Computed values

RPBE predicts that α-tellurium dioxide [P4$_{1}$2$_{1}$2] has a unit-cell edge length a of 5.195 angstrom and a lattice parameter c of 7.963 angstrom. Measurements on TeO2 (P41212) find a = 4.796, c = 7.626 Å (paratellurite, single crystal).
HSE06+D3 predicts that B33 NiZr [Cmcm] has an atomic volume of 16 A^3/atom. Measurements on it find a volume of 16.65 Å³/atom (diffraction).
revPBE gives hcp erbium metal an incompressibility of 42 GPa. Measurements on it find a bulk modulus of 44.4 GPa (CRC handbook value).
vdW-DF3-opt2 predicts that rutile zinc difluoride [P4$_{2}$/mnm] has a unit-cell edge length a of 4.732 angstrom and a lattice parameter c of 3.156 angstrom. As measured, it has a = 4.7, c = 3.13 Å (rutile).
r²SCAN0 predicts that Cs2In2(Te4O10)(TeO3)2 [P-1] has an E$_{form}$ of -1.4 eV per atom.
MS2 predicts that cerium tetraboride [P4/mbm] has a unit-cell edge length a of 7.158 angstrom and a lattice parameter c of 4.072 angstrom. When CeB4 (P4/mbm) is measured, a = 7.202, c = 4.093 Å (tetragonal).
r²SCANh gives Ag5IO6 [R-3c] a unit-cell edge length a of 5.901 angstrom and a lattice parameter c of 32.416 angstrom. As measured, it has a = 5.937, c = 32.147 Å (diffraction).
BLYP predicts that alpha-ThSi2-type LaSi2 [I41/amd] has an atomic volume of 23 A^3/atom.
HSE06 gives pyrophanite (MnTiO3) [R-3] a unit-cell edge length a of 5.121 angstrom and a lattice parameter c of 14.295 angstrom. In experiments on MnTiO3 (R-3), a = 5.155, c = 14.18 Å (pyrophanite, ilmenite type, 298 K, X-ray diffraction).
SCAN predicts that yttrium orthoaluminate [Pnma] has an incompressibility of 212 GPa. Experiment gives it a bulk modulus of 204 GPa (room-temperature measured value quoted from Poirier).
vdW-DF2 gives rutile MgF2 [P42/mnm] a unit-cell edge length a of 4.709 angstrom and a lattice parameter c of 3.102 angstrom. In the lab, it shows a = 4.621, c = 3.05 Å (sellaite, rutile type, 291 K, X-ray diffraction).
MS2 gives spinel zinc chromite a spin contribution to the Cr magnetic moment of 2.36 Bohr magnetons.